Calculated properties

Within HSE06, RbCa2Ta3O10 in P4/mmm is found to have a calculated E$_{gap}$ of 3.72 eV. Within HSE06+D3, orthorhombic Sb$_{2}$O$_{3}$ in Pnma is found to have an E$_{f}$ of -1.27 eV per atom. Measurements on Sb2O3 (phase not stated) find a formation enthalpy of -708.8 kJ/mol, or -1.469 eV/atom (298 K). Within phonons alone in PBEsol, at 300 K, tetragonal Ag$_{5}$Pd$_{4}$Pr in P4/mmm is found to have an electron mean free path λ (300 K) of 24.2 nm. cubic BeLiSb in F$\bar{4}$3m was studied in r²SCAN, where its effective mass of electrons equals 0.42 m_0. Within r²SCAN+rVV10, cubic Rh$_{2}$MgLu in Fm$\bar{3}$m is found to have a calculated density of 10.20 g/cm^3, a formation energy ΔE$_{cp}$ relative to the most competing phases of -3 meV/atom, a cohesive energy (E$_{coh}$) of 5.29 eV per atom and a DOS at the Fermi level of 0.43 per eV per atom. tetragonal Ga$_{2}$Cu$_{2}$Ca in I4/mmm was studied in GGA-PBEsol, where its calculated E$_{gap}$ equals 0.00 eV. monoclinic HgLi$_{2}$Se$_{2}$ in C2/m was studied in r²SCAN+rVV10, where its static dielectric constant κ equals 11.0. Within r²SCAN+rVV10, orthorhombic Ba$_{2}$OI$_{2}$ in Ibam is found to have a calculated density of 5.10 g/cm^3, a formation energy ΔE$_{cp}$ relative to the most competing phases of -40 meV/atom and a cohesive energy (E$_{coh}$) of 4.55 eV per atom. Within r²SCAN, trigonal ZnMgCaP$_{2}$ in P3m1 is found to have an effective mass of electrons of 0.40 m_0. LiRuAs in P4/nmm was studied in r²SCAN+rVV10, where its total magnetic moment per atom equals 0.00 μ_B/atom. Within r²SCAN+rVV10, KSnBr3 in Pna21 is found to have a calculated density of 3.87 g/cm^3, a formation energy ΔE$_{cp}$ relative to the most competing phases of 18 meV/atom and a cohesive energy (E$_{coh}$) of 3.06 eV per atom. hexagonal CaLiSb in P6$_{3}$mc was studied in r²SCAN (remark: without LO-TO splitting), where its top zone-centre optical mode equals 397 cm^-1. Within r²SCAN+rVV10, from the optical spectrum, trigonal Ga$_{2}$Mg$_{2}$N in P$\bar{3}$m1 (wavelength: 376, thickness: 10) is found to have an intraband plasma frequency of 6.20 eV. Within HSE06, trigonal SnLi$_{2}$Te$_{2}$ in P$\bar{3}$m1 is found to have a calculated E$_{gap}$ of 1.15 eV. monoclinic HgPbI$_{4}$ in Cm was studied in r²SCAN+rVV10, where its average volume per atom equals 41.5 Å^3/atom. tetragonal ZrO$_{2}$ in I4$_{1}$/amd was studied in PET-MAD, harmonic (on a structure that the potential relaxed and DFT didn't), where its wavenumber of the lowest-lying q = 0 optical phonon computed with an ML potential (negative for an unstable mode) equals 122 cm^-1, its MLIP highest zone-center phonon frequency without the non-analytical correction equals 614 cm^-1, its lowest cell-doubling zone-boundary phonon frequency (MLIP, imaginary modes shown as negative) equals -2 cm^-1 and its MLIP maximum phonon frequency equals 815 cm^-1. In the lab, ZrO2 (monoclinic, P21/c) shows a highest zone-centre phonon of 753 cm⁻¹ (powder, Raman spectroscopy).